r2SCAN+SOC predicts that LiRh2Al (Fm-3m, cubic) has an average DOS within approximately ±0.2 eV of the Fermi level of 0.605 states/eV per atom.

PBEsol predicts that ordered Sn1.5Ge0.5C (Imm2, orthorhombic) has a cell volume per atom of 19 Å3/atom.

r2SCAN predicts that Cu5InF8 (I-4, tetragonal) has a cell volume per atom of 12 Å3/atom.

MGGAC predicts that SnI2 (tin diiodide) (R-3m, rhombohedral) (in the unit cell of PbI2) has a computed minimum direct energy gap of 2.456 eV. In experiments on SnI2 (layered 2H-PbI2 type (1T) monolayer, P-3m1), the band gap is 2.94 eV (monolayer, film, scanning tunnelling spectroscopy).

r2SCAN gives RuGe2 (I4/mcm, tetragonal) a formation enthalpy of -0.1 eV per atom.

PBEsol gives ordered K0.25Na0.25Li0.5BeP (C2/m, monoclinic) a Voigt–Reuss–Hill shear modulus of 39.44 GPa, a Young's modulus E in the Hill approximation of 94.57 GPa, a highest Γ-point phonon frequency of the simulation cell of 671.8 cm-1, a ΔH_mix relative to NaLiBe2P2 (P-3m1) and KLiBe2P2 (P-3m1) of 10.12 meV atom⁻¹, a ν (Hill average) of 0.199 and an aggregate compressional wave velocity VP of 7.167 km/s.

EAM (force field) predicts that TaW2Mo (Imm2, orthorhombic) has a cell volume per atom of 16 Å3/atom.

PBEsol gives LiMgSeI (R3m, rhombohedral) a stiffness matrix element C13 of 18.86 GPa, a stiffness matrix element C33 of 43.55 GPa, a stiffness matrix element C44 of 6.94 GPa, a ν (Hill average) of 0.354, an aggregate compressional wave velocity VP of 3.520 km/s and a transverse sound velocity vt of the polycrystalline aggregate of 1.673 km/s.

r2SCAN-L predicts that Sr2Ni2GaGe (P4mm) has a cell volume per atom of 22 Å3/atom.

AM05 gives VTiTaO6 (P42nm, tetragonal) a magnetization M of 0.2 μB per atom.

SevenNet-l3i5 (machine-learned potential) predicts that W3Ta (Ama2, orthorhombic) has a min. optical phonon freq. at Γ (imag. as negative) of 82.55 cm-1.

PET-OMat-S (machine-learned potential) predicts that NbRhCo4 (F-43m) has a Voigt–Reuss–Hill shear modulus of 85.21 GPa, a Young's modulus E in the Hill approximation of 223.3 GPa, a stiffness matrix element C11 of 307.8 GPa, a stiffness matrix element C12 of 140.7 GPa, a stiffness matrix element C44 of 86.34 GPa and a ν (Hill average) of 0.310.

evGW0@r2SCAN gives ordered CsLaS0.5Se1.5 (P3m1, trigonal) a computed energy band gap of 3.6 eV.

MACE-MPA-0 (machine-learned potential) predicts that Ge3Pb3C2 (R3m, rhombohedral) has a Voigt–Reuss–Hill shear modulus of 12.18 GPa, a Young's modulus E in the Hill approximation of 33.25 GPa, a stiffness matrix element C11 of 72.23 GPa, a stiffness matrix element C12 of 36.44 GPa, a stiffness matrix element C13 of 23.81 GPa and a stiffness matrix element C33 of 60.17 GPa.

DD-RSH-CAM predicts that ZnLu2O4 (Fd-3m) has a computed minimum direct energy gap of 5.903 eV.

r2SCAN+rVV10 gives NiMoO3 (R-3) (-2% biaxial strain in the (0001) plane) a magnetization M of 0.2 μB per atom.

HSE06 gives Cu2Ga3 (P-3m1, trigonal) (under uniaxial strain of +0.75% in the [0001] direction) (remark: without LO-TO splitting) a maximum zone-center phonon frequency (no LO-TO splitting) of 215 cm-1.

PBEsol+DMFT gives HfNbCSn (P-6m2) a maximum long-time d-shell magnetic moment in the paramagnetic phase of 0.133 Bohr magnetons, a largest instantaneous d-electron local moment of 1.710 Bohr magnetons and a ratio of the quasiparticle effective mass to the band mass of 1.073.

RPA@r2SCAN gives NbPt (Pmma, orthorhombic) a formation enthalpy of -0.7 eV per atom.

HSE06 gives MgGa2Se4 (magnesium gallium selenide) (P-42m, tetragonal) (in the unit cell of MgAl2Se4) a computed energy band gap of 2.3 eV. As measured, unstrained MgGa2Se4 (defect chalcopyrite-like, tetragonal, I-4) has a band gap of 2.96 eV (powder, 300 K, UV-Vis-NIR diffuse reflectance).

MACE-MPA-0 (machine-learned potential) predicts that IrRhZnGa (F-43m) (-1.5% biaxial strain in the (110) plane) (remark: without LO-TO splitting) has a maximum zone-center phonon frequency (no LO-TO splitting) of 216 cm-1.

LDA predicts that Sr2CaO3 (P-3m1, trigonal) has a formation enthalpy of -3.1 eV per atom.

HISS gives VTi3C4 (Cmmm, orthorhombic) a cell volume per atom of 9 Å3/atom.

r2SCAN gives Hf2VMo2 (R-3m, rhombohedral) (under uniaxial strain of +2.4% in the [11-20] direction) (remark: without LO-TO splitting) a maximum zone-center phonon frequency (no LO-TO splitting) of 219 cm-1.

PBEsol gives Tl2Ga3P3S3 (Pm, monoclinic) (remark: without LO-TO splitting) a maximum zone-center phonon frequency (no LO-TO splitting) of 385 cm-1.

r2SCAN+rVV10 gives TiSn2Se6 (C2/m, monoclinic) a unit cell dimension a of 13.88 Å, a b-axis lattice constant of 3.740 Å, a length of lattice vector c of 9.082 Å, a density ρ of 5.553 g/cc, a mean distance to the closest neighbouring atom of 2.636 Å and a lattice parameter β (conventional cell) of 105.7 degrees.

r2SCAN gives YTi2Al9 (P-3m1) a cell volume per atom of 17 Å3/atom.

HSE06 gives B20 nickel monosilicide (under uniaxial strain of +1.2% in the [001] direction) a min. optical phonon freq. at Γ (imag. as negative) of 86.93 cm-1.

HSE06 predicts that ZrCoPtZn (F-43m) (remark: without LO-TO splitting) has a maximum zone-center phonon frequency (no LO-TO splitting) of 215 cm-1.

PET-OMAD-S (machine-learned potential) predicts that TiTa2Mo3 (P4/mmm) has a stiffness matrix element C44 of 24.19 GPa, a ν (Hill average) of 0.411, an aggregate compressional wave velocity VP of 4.482 km/s, a transverse sound velocity vt of the polycrystalline aggregate of 1.744 km/s and a Debye temperature from elastic constants of 233.7 K.

HSE06+D3(BJ) gives OF2 (oxygen difluoride) (I41/amd, tetragonal) a cell volume per atom of 19 Å3/atom.

PBEsol gives Ca2Sb (P4/nmm, tetragonal) (in the unit cell of Y2Sb) a ρλ figure of merit for c-axis transport of 22.73 10⁻¹⁶ Ω m².